First-principles data

crystal  space group  experiment  functional  remark  result
InAlS2  R-3m  -  r²SCAN  -  elastic constant C33 121.2 GPa; elastic constant C44 12.85 GPa; Poisson's ratio (Hill average) 0.326; longitudinal speed of sound in a polycrystal 4.772 km/s; transverse speed of sound in a polycrystal 2.426 km/s; elastic Debye temperature 296.3 K
NiZr$_4$N$_5$  I4/m, no. 87  -  PBEsol+SOC  -  net moment 0.1 μB per atom
SrB$_2$O$_4$  Cccm, no. 66  SrB2O4 (Pbcn): refractive index = 1.65 (powder, at 589 nm, middle principal value, grain immersion)  r2SCAN-L  -  onset of strong absorption (10 per μm) 8.207 eV; reflectance at 589 nm 6.844 %; refractive index at 589 nm 1.709; extinction coefficient at 589 nm 0.000; refractive index at 193 nm 1.891; extinction coefficient at 193 nm 0.045
AgSbSe2  P4mm  AgSbSe2 (Fm-3m): formation enthalpy = -91 kJ/mol (298 K, EMF)  TM  doubtful: it includes the strain energy of another functional's geometry  energy of formation -0.1 eV per atom